Calculated properties

r2SCAN meta-GGA gives Sb3 Ti2 Zr3 (P63/mcm) a largest spin magnetic moment in an atom-centered sphere of 0.40 Bohr magnetons, an avg. spin splitting (VBM − 1 eV to VBM) of 0.025 eV, a splitting between spin-up and spin-down bands averaged over the bottom 1 eV of empty states of 0.029 eV, a maximum spin polarisation of the current of 0.0 % and a relative energy of the lowest-lying non-altermagnetic spin structure (lowest altermagnet taken as zero) of 1.4 meV per magnetic atom.
r2SCAN meta-GGA gives Cu1 Ti4 Zn3 (P4/mmm) a largest spin magnetic moment in an atom-centered sphere of 0.72 Bohr magnetons.
r2SCAN meta-GGA predicts that Cr1 O6 Pb1 Te1 (C2) has a largest spin magnetic moment in an atom-centered sphere of 1.65 Bohr magnetons.
r2SCAN meta-GGA predicts that Al1 C1 Mn2 (R3m) has a largest spin magnetic moment in an atom-centered sphere of 2.34 Bohr magnetons.
r2SCAN meta-GGA predicts that Cr1 Rb1 S3 V1 (P21/m) has a largest spin magnetic moment in an atom-centered sphere of 2.93 Bohr magnetons.
r2SCAN meta-GGA predicts that Co4RuGa5 (P4/mmm) has a largest spin magnetic moment in an atom-centered sphere of 0.83 Bohr magnetons.
r2SCAN meta-GGA gives Ni2RhIr2 (C2/m) a largest spin magnetic moment in an atom-centered sphere of 0.22 Bohr magnetons.
r2SCAN+U predicts that Na3Co(AsO4)(CO3) (P21) has a largest spin magnetic moment in an atom-centered sphere of 2.60 Bohr magnetons and a relative energy of the lowest-lying non-altermagnetic spin structure (lowest altermagnet taken as zero) of -2.5 meV per magnetic atom.
r2SCAN+U predicts that MnHfSb2O8 (Cmmm) has a largest spin magnetic moment in an atom-centered sphere of 4.22 Bohr magnetons.
r2SCAN+U+rVV10 predicts that CH7ClCuN2O6 (Pnma) has a largest spin magnetic moment in an atom-centered sphere of 0.69 Bohr magnetons and a relative energy of the lowest-lying non-altermagnetic spin structure (lowest altermagnet taken as zero) of -4.3 meV per magnetic atom.
r2SCAN+U gives Ge1 Mo1 O6 V1 (Pc) a largest spin magnetic moment in an atom-centered sphere of 1.06 Bohr magnetons, an avg. spin splitting (VBM − 1 eV to VBM) of 0.014 eV, a splitting between spin-up and spin-down bands averaged over the bottom 1 eV of empty states of 0.014 eV and a relative energy of the lowest-lying non-altermagnetic spin structure (lowest altermagnet taken as zero) of 11 meV per magnetic atom.
r2SCAN meta-GGA gives Fe2WSi (P4/mmm) a largest spin magnetic moment in an atom-centered sphere of 2.07 Bohr magnetons.
r2SCAN meta-GGA gives Sr2Mn2Si2C (C2/m) a largest spin magnetic moment in an atom-centered sphere of 2.65 Bohr magnetons.
r2SCAN meta-GGA gives Al3 Au1 Fe2 (P4/mmm) a largest spin magnetic moment in an atom-centered sphere of 1.65 Bohr magnetons.
r2SCAN+U gives CrTa2O5N (C2/m) a largest spin magnetic moment in an atom-centered sphere of 2.45 Bohr magnetons.
r2SCAN meta-GGA predicts that Gd6 O12 W1 (R-3) has a largest spin magnetic moment in an atom-centered sphere of 6.83 Bohr magnetons.
r2SCAN meta-GGA predicts that ZrWMn (Imma) has a largest spin magnetic moment in an atom-centered sphere of 2.47 Bohr magnetons and a relative energy of the lowest-lying non-altermagnetic spin structure (lowest altermagnet taken as zero) of -232 meV per magnetic atom.
r2SCAN+rVV10 gives Ca2 Rb3 Se6 U1 (C2/m) a largest spin magnetic moment in an atom-centered sphere of 1.35 Bohr magnetons.
r2SCAN meta-GGA predicts that U2Pd2In (P4/mbm) has a largest spin magnetic moment in an atom-centered sphere of 2.38 Bohr magnetons, an avg. spin splitting (VBM − 1 eV to VBM) of 0.036 eV, a splitting between spin-up and spin-down bands averaged over the bottom 1 eV of empty states of 0.063 eV and a maximum spin polarisation of the current of 10 %. Experiment gives it an ordered moment of 1.6 μB (for U, give or take 0.2, at 10 K, by neutron diffraction).
r2SCAN+U+rVV10 gives Br8 Ce1 Co2 (C2/c) a largest spin magnetic moment in an atom-centered sphere of 2.55 Bohr magnetons and a relative energy of the lowest-lying non-altermagnetic spin structure (lowest altermagnet taken as zero) of -1.1 meV per magnetic atom.
r2SCAN meta-GGA gives Au1 Mn1 Pd1 Zn1 (I-4m2) a largest spin magnetic moment in an atom-centered sphere of 4.15 Bohr magnetons.
r2SCAN+U gives Ra2MnPaO6 (I4/mmm) a largest spin magnetic moment in an atom-centered sphere of 3.38 Bohr magnetons.
r2SCAN+U gives Cu1 F3 Tl1 (I4/mcm) a largest spin magnetic moment in an atom-centered sphere of 0.78 Bohr magnetons and a relative energy of the lowest-lying non-altermagnetic spin structure (lowest altermagnet taken as zero) of -6.1 meV per magnetic atom.
r2SCAN meta-GGA gives Mo1 Ni4 Pt3 (I4/mmm) a largest spin magnetic moment in an atom-centered sphere of 0.34 Bohr magnetons, an avg. spin splitting (VBM − 1 eV to VBM) of 0.054 eV, a splitting between spin-up and spin-down bands averaged over the bottom 1 eV of empty states of 0.076 eV and a relative energy of the lowest-lying non-altermagnetic spin structure (lowest altermagnet taken as zero) of 0.2 meV per magnetic atom.